MnP-type PdSn, (100)-oriented surface, d_slab = 9.3 Å | PBE | surface energy: 1.10 J/m2
AlB2N3 [Cc, no. 9], (010)-oriented surface, d_slab = 12.1 Å | LDA | ionization energy: 5.57 eV
Ga3Al2Sb5 [Cm, no. 8], Zn substitutional on Al (site 2 of 2), sublattice concentration 1/6 | PBE | calculated HOMO-LUMO energy gap ΔEHL: 0.000 eV
platinum (Pt) [Fm-3m, no. 225], (001)-oriented surface, d_slab = 9.8 Å | PBEsol | electron work function: 5.77 eV [measured: Pt (Fm-3m): work function = 5.4 eV (approximate)]
B2NP [P3m1, no. 156], (11-20)-oriented surface, d_slab = 8.6 Å | r2SCAN | electron affinity χ: 3.75 eV
rock-salt titanium nitride [Fm-3m, no. 225], (110)-oriented surface, d_slab = 10.4 Å | PBEsol | electron work function: 3.21 eV [measured: TiN (Fm-3m): work function = 3.75 eV]
Pb2SnS2Se [P3m1, no. 156] | MACE-MPA-0 (machine-learned potential) | Voigt–Reuss–Hill shear modulus: 19.49 GPa | E_VRH: 51.01 GPa | stiffness matrix element C11: 72.41 GPa | stiffness matrix element C12: 28.53 GPa | stiffness matrix element C13: 35.27 GPa | stiffness matrix element C33: 58.20 GPa
W4CrMoN6 [P1, no. 1] | PBE | electronic DOS in a window of about ±0.4 eV centered on the Fermi energy: 0.518 states/eV per atom | spin polarization around the Fermi energy: 10.97 % | largest atomic spin magnetic moment: 1.820 Bohr magnetons | formation energy referenced to the Cm phases of W2MoN3 and W2CrN3: -3.618 meV/atom
NbMoAs2 [P-3m1, no. 164], Ge substitutional on As (site 2 of 2), sublattice concentration 1/16 | PBE | electronic DOS in a window of about ±0.4 eV centered on the Fermi energy: 0.470 states/eV per atom
SnGe3Te4 [Cm], neutral Te vacancy (site 2 of 3), 24-atom cell | PBEsol | average outward displacement of the defect's nearest neighbors: -0.592 Å | displacement d_max of the most displaced host atom: 3.152 Å
BaSrF2I2, sheet | PBE | ionization energy: 6.71 eV
hexagonal gallium(II) sulfide, freestanding sheet, thickness of 3 layers | optB86b-vdW | electron affinity χ: 4.09 eV
NaCl-type lanthanum monosulfide, (001)-oriented surface, d_slab = 14.5 Å | PBEsol | electronic DOS in a window of about ±0.2 eV centered on the Fermi energy: 0.457 states/eV per atom
K4Na4AsPCl2 [Pm, no. 6] | PBEsol | average distance from P to its 9 nearest neighbors: 3.107 Å | average distance from As to its 9 nearest neighbors: 3.151 Å
Ge3Sc2Se3Te3 [P-1], S substituting for Se (6-fold site), 1 in 9 | MACE-MPA-0 (machine-learned potential) | ΔE_sub: -0.05 eV
SnSiGe2 [R3m, no. 160], B substitutional on Si, dopant: B, 14.3% | PBE | electronic DOS in a window of about ±0.4 eV centered on the Fermi energy: 0.124 states/eV per atom
Sc2InN3 [P-3m1, no. 164], (10-10)-oriented surface, d_slab = 11.2 Å | PBEsol | electron affinity χ: 3.41 eV
Ni2B [I4/mcm], neutral B vacancy, 24-atom cell, Ni-rich | PBEsol | defect formation enthalpy ΔHf: 0.44 eV
MgZnSSe [R3m], (11-20) surface, 8.1 Å film | PBE | calculated VBM–CBM gap: 2.47 eV
Cd2HgS2Se [P3m1, no. 156] | PET-OMat-S (machine-learned potential) | stiffness matrix element C44: 13.57 GPa
W2Ag [Fmmm, no. 69], (010)-oriented surface, d_slab = 11.1 Å | PBE | electronic DOS in a window of about ±0.2 eV centered on the Fermi energy: 0.743 states/eV per atom
Cd3SeS2 [Imm2] | PET-OMat-S (machine-learned potential) | atomic volume: 27.3 Å³/atom
SnSi2Ge3 [Pmn21], (100) surface, 8.1 Å film, hydrogen-capped | LAK | electron affinity χ: 3.08 eV
RbNaF2 [P4/mmm, no. 123], (110)-oriented surface, d_slab = 13.2 Å | HSE06@PBE | calculated VBM–CBM gap: 6.45 eV
VMo3Te8 [Pm, no. 6] | r2SCAN+D3(BJ) | average distance from Te to its 3 nearest neighbors: 2.736 Å
Au [Im-3m] | PBE | length of lattice vector a: 3.303 Å
Ga3Al2P5 [R3m, no. 160], (11-20)-oriented surface, d_slab = 5.8 Å | r2SCAN | calculated VBM–CBM gap: 0.66 eV
Ni3Sn4 [C2/m, no. 12] | PBEsol | length of lattice vector a: 12.12 Å | lattice parameter b: 4.033 Å | length of lattice vector c: 5.189 Å | ρ: 8.839 g/cm³ | mean nearest-neighbor separation: 2.571 Å | conventional-cell β: 105.3 ° [measured: a = 12.214, b = 4.06, c = 5.219 Å (diffraction, on the paper's own axes), density = 8.65 g/cm³ (298 K)]
NiAg [R-3m, no. 166], Pt substitutional on Ag, sublattice concentration 1/16 | PBE | ΔE_sub: -0.41 eV
Al8C3Si2Ge [Cm, no. 8] | LDA | electronic DOS in a window of about ±0.4 eV centered on the Fermi energy: 0.184 states/eV per atom
SnGeSe2 [Pmc21], sheet, 3 layers | rVV10 (remark: doubtful) | ionization energy: 4.99 eV
PdNiGeSi [Pmn2_1, no. 31], (100)-oriented surface, d_slab = 10.3 Å | PBEsol | surface energy: 1.62 J/m2